* fcc nickel: DFT-PBE elastic stiffness constant C12 157.1 GPa, elastic stiffness constant C44 130.6 GPa, maximum site-projected spin moment 0.673 Bohr magnetons [measured: C12 151 GPa, C44 122 GPa (single crystal, 298 K, zero magnetic field), ordered moment 0.62 μB (for Ni, neutron scattering)]